Calculated properties

## β-Na2S2 in P63/mmc
HSE06+D3 results
E$_{form}$: -1.02 eV per atom
measured: formation enthalpy = -1.03 eV/atom (powder, 298.15 K, experimental value quoted from the National Bureau of Standards tables)

## L12-ordered Fe$_{3}$Pt
BLYP results
E$_{form}$: -0.09 eV per atom

## Cs$_{2}$ZnSn$_{3}$Se$_{8}$ in P2$_{1}$2$_{1}$2$_{1}$, orthorhombic
HSE06+D3 results
E$_{form}$: -0.79 eV per atom

## Co2MnSn in Fm-3m
HSEsol results
E$_{form}$: -0.17 eV per atom
measured: formation enthalpy = -62.5 kJ/mol (give or take 0.029, at 298 K, by direct synthesis calorimetry)

## cerussite (PbCO$_{3}$)
PET-OMATPES (a learned potential that was trained on r2SCAN), at its own relaxed structure and not DFT's results
E$_{form}$: -1.46 eV per atom
measured: formation enthalpy = -699.2 kJ/mol (cerussite, 298.15 K)

## UO in Fm-3m
r2SCAN+rVV10 results
E$_{form}$: -2.59 eV per atom

## Na$_{2}$B$_{8}$O$_{13}$ in P2$_{1}$/c, monoclinic
PBE+D3 results
E$_{form}$: -2.42 eV per atom
measured: formation enthalpy = -1413.2 kcal/mol (298 K)

## BiTeI in P3m1, trigonal
BLYP results
remark: it relaxed far from the starting structure
E$_{form}$: -0.38 eV per atom
measured: formation enthalpy = -82.58 kJ/mol (298 K, EMF data of Aliev and Babanly 2008)